Calculations on ordered Cd₀.₅Zn₀.₅O in Cm, No. 8 (-2% equibiaxial strain in (001)) with PBEsol yield an energy relative to the unstrained structure of 3.830 meV atom⁻¹ and a mean in-plane normal stress in the tension-positive convention of -2.346 GPa. When unstrained SiO2 (C2221) is measured, the volume is 15.08 Å³/atom (diffraction). Calculations on orthorhombic tridymite (silica) in C222₁, No. 20 (-2% equibiaxial strain in (001)) with PBE+D3(BJ) yield an average volume per atom of 13.0 A^3/atom. Calculations on TiMoSe₂S₂ in P-6m2, No. 187 with PBE+D3(BJ) yield an average volume per atom of 19.0 A^3/atom. With PBEsol, we obtain for YSc2AlN4 in C2 a ΔEf of -1.71 eV/atom.